Computed values

TiClF3 [I41/a] was studied in DFT-r2SCAN, where its density equals 2.22 g/cm³, its energy above competing phases equals 19 meV/atom and its cohesive energy equals 4.90 eV/atom. Interstitial H in Cu3Be2Ga3Te8 [P-4] was studied in r2SCAN+rVV10, against HSE06's band edges, where its defect's donor level, below the conduction-band bottom equals 1.08 eV, its defect's acceptor level, above the valence-band top equals 0.51 eV, its defect's deepest level, from the nearer band edge equals 0.51 eV and its formation energy of interstitial H⁺ at the valence-band top equals 1.48 eV. Within DFT-r2SCAN, CoSi (cobalt monosilicide) [Pnma] is found to have a volume of 11.5 Å³/atom. Al4SiC4 [Pmmn] was studied in DFT (LDA), where its binding energy of a hydrogen-like donor equals 19.7 meV, its orbital radius of a hydrogen-like donor equals 20.8 Å and its static permittivity that screens a point charge equals 17.4. Within DFT-r2SCAN, LuAsO3 [Pnma] is found to have a formation energy of -2.55 eV/atom. Within r2SCAN+rVV10, Si9Se2 [P-4m2] is found to have a density of 2.87 g/cm³, an energy above competing phases of 53 meV/atom and a cohesive energy of 4.52 eV/atom. Within DFT-r2SCAN, Cu2MgGeO4 [Pc] is found to have a volume of 11.8 Å³/atom. Within DFT-HSE06, NH4TlGe2Cl6 [Pc] is found to have a calculated band gap of 3.66 eV. Within DFT-r2SCAN, MgZnWO5 [C2/c] is found to have a formation energy of -2.25 eV/atom. Within r2SCAN+rVV10, B3 aluminum phosphide is found to have an elongation of the equilibrium shape of 1, a flatness of the equilibrium shape of 1, a share of the equilibrium shape on its main form of face of 99 %, a mean surface energy of the equilibrium shape of 1.17 J/m², a formation energy of a 5 nm particle of -0.531 eV per atom and a sphericity of the equilibrium shape of 0.91. Within DFT-r2SCAN, ScHf3C4 [Pm-3m] is found to have a volume of 12.5 Å³/atom. Sr3GaN3 [P63/m] was studied in DFT-HSE06, where its calculated band gap equals 1.44 eV. Within r2SCAN+rVV10, AlO(OH) (aluminum oxyhydroxide) [Cmc21] is found to have a bulk modulus of 118 GPa. When AlO(OH) (Pmn21) is measured, the bulk modulus is 152 GPa (powder, static compression). Within DFT-PBEsol, CaNi4B [P6/mmm] is found to have a density of 6.57 g/cm³ and a states at Fermi level of 0.58 per eV per atom. Within DFT-r2SCAN, La2SnO [P3121] is found to have a density of 5.67 g/cm³, an energy above competing phases of 57 meV/atom and a cohesive energy of 5.52 eV/atom. CaAu(BF4)F6 [P3] was studied in r2SCAN+rVV10, where its shear modulus equals 5 GPa and its Young's modulus equals 13 GPa. Within DFT-r2SCAN, LiAgAlBS4 [I-4] is found to have a calculated least direct gap of 3.22 eV. MnPdTe [F-43m] was studied in DFT-r2SCAN, where its net magnetic moment equals 0.00 μB/atom. Within r2SCAN+U, Ba6Mg2MnHfMo2O18 [Immm] is found to have a net magnetic moment of 0.00 μB/atom. a (021)-oriented Sm4RhSn4 surface [Pnma] was studied in DFT-r2SCAN (remark: perhaps lowered by a distortion), where its surface energy equals 0.92 J/m2. Ba2MnCu2 [P-3m1] was studied in r2SCAN+rVV10, where its density equals 4.89 g/cm³, its cohesive energy equals 3.20 eV/atom and its states at Fermi level equals 0.642 per eV per atom. Within DFT-r2SCAN, orthorhombic palladium monogermanide is found to have a calculated band gap of 0.00 eV. Mg3Mn4ScTi4O16 [P2/m] was studied in DFT-r2SCAN, where its largest atomic moment equals 3.96 μB, its magnetisation equals 0.00 T and its lead of parallel spins over the best other order equals -16.4 meV per magnetic atom. NiTi2S4 [P2/m] was studied in DFT-r2SCAN, where its bulk modulus equals 80 GPa. Within r2SCAN+rVV10, Ca3C16IBr [R3m] is found to have a formation energy of -0.34 eV/atom. Within r2SCAN+rVV10, Rb3VOSe3 [Pnma] is found to have a volume of 30.2 Å³/atom. RbAgZrTe2S [P21/m] (elements: metals) was studied in DFT-r2SCAN (remark: another defect is cheaper), where its energy of the cheapest swap of two unlike atoms equals 1.77 eV. Pd3CuS [Cc] was studied in DFT-r2SCAN, where its formation energy equals -0.19 eV/atom. Within the study of adsorption in HSE06 (starting from r2SCAN+rVV10's structures), the (110) surface of LiInHfS4 [P4122] (slab: large) is found to have an adsorption energy of CO by HSE06 of -0.55 eV. ordered Cs0.5Na0.5Ge0.5Si2.5As3 [P21/m] was studied in DD-r2SCANH with spin-orbit coupling, where its calculated band gap equals 2.18 eV. VSiO3 [C2/c] was studied in DFT-r2SCAN, where its formation energy equals -2.71 eV/atom. Within r2SCAN+U+rVV10, La5W2O12 [C2/m] (remark: the magnetic order is undecided) is found to have a net magnetic moment of 0.05 μB/atom.